evGW0@r²SCAN run on CO2 (Pbcn), at 6 GPa finished: calculated band gap = 10.95 eV
LDA run on Cu7Pd2Sn3 (No. 44) finished: calculated band gap = 0.00 eV
HSE06 run on Cu2GeSb2Sr (No. 164), (0001) in-plane biaxial strain of +2% finished: calculated band gap = 0.00 eV
TPSSh run on I4MgV (No. 12), collinear up-up-down state finished: calculated band gap = 2.87 eV
HSE06+D3 run on C8H9NO (P-1) finished: calculated band gap = 4.55 eV
HSE06 run on copper aluminium ditelluride (CuAlTe2) (No. 40) finished: calculated band gap = 0.72 eV; vs experiment: CuAlTe2 (I-42d): band gap = 2.06 eV
PBEsol run on S4Se2Sn3, free-standing 2D crystal finished: calculated band gap = 0.93 eV
HSE06 run on NaPRb2 (No. 194) finished: calculated band gap = 0.84 eV
HSE06 run on α-germanium(II) selenide (No. 62), uniaxial strain ∥ [010]: +0.75% finished: calculated band gap = 1.44 eV; vs experiment: unstrained GeSe (orthorhombic, Pnma): band gap = 1.16 eV
LC-ωPBE run on tungsten(IV) sulfide (WS2) (No. 187), (0001) in-plane biaxial strain of +0.75% finished: calculated band gap = 5.60 eV; vs experiment: WS2 (P-6m2): optical gap = 2.02 eV (film, 1 layer, photoluminescence band centre)
LDA run on Ag3Ta5 (No. 12) finished: calculated band gap = 0.00 eV
HSEsol run on LiNaO2Zn (No. 156), uniaxial strain ∥ [0001]: -2.4% finished: calculated band gap = 3.31 eV
r²SCAN+D4 run on C6H4N2O4 (No. 14), at 3 gigapascals finished: calculated band gap = 2.38 eV
HSE06 run on W2Pt4Ni3 (C2/m), +1.2% uniaxial strain along [100] finished: calculated band gap = 0.00 eV
TASK run on BaSrPb4O6 (Amm2) finished: calculated band gap = 2.65 eV
HSE06+D3(BJ) run on Pt2Se3Te3Ti (No. 157) finished: calculated band gap = 0.42 eV
r2SCAN run on rutile hafnium(IV) oxide finished: calculated band gap = 4.53 eV; vs experiment: HfO2 (phase not stated): band gap = 6.0 eV (gate dielectric)
LAK run on hexagonal GaInO3 (No. 194), +2.25% shear deformation between [1-100] and [0001] finished: calculated band gap = 2.52 eV; vs experiment: unstrained GaInO3 (β-Ga2O3 type, C2/m): band gap = 3.3 eV (approximate)
HSE06 run on Pb5S2SeTe2 (I4mm) finished: calculated band gap = 0.92 eV
rVV10 run on COSe (No. 160), (10-10) in-plane biaxial strain of +4.5% finished: calculated band gap = 3.67 eV
HSE06 run on Sr2Mn4Si3Ge (Amm2), at 8 GPa finished: calculated band gap = 0.00 eV
r2SCAN run on Y4AuAsSe2 (Imma) finished: calculated band gap = 0.00 eV
BEEF-vdW run on CaSe5Sn4 (No. 166), +2.4% shear deformation between [0001] and [11-20] finished: calculated band gap = 0.21 eV
LDA run on Hg3MgS2Se2 (No. 160), (0001) in-plane biaxial strain of -1% finished: calculated band gap = 0.00 eV